C8H18Cl2Cu2S2 (P21/c): calculated and measured properties

### Volume
| source | value | notes |
|---|---|---|
| measured | 9.77 Å³/atom | 184 K, diffraction |
| measured | 9.77 Å³/atom | 168 K, diffraction |
| r2SCAN+rVV10 | 9.33 Å³/atom | calculated |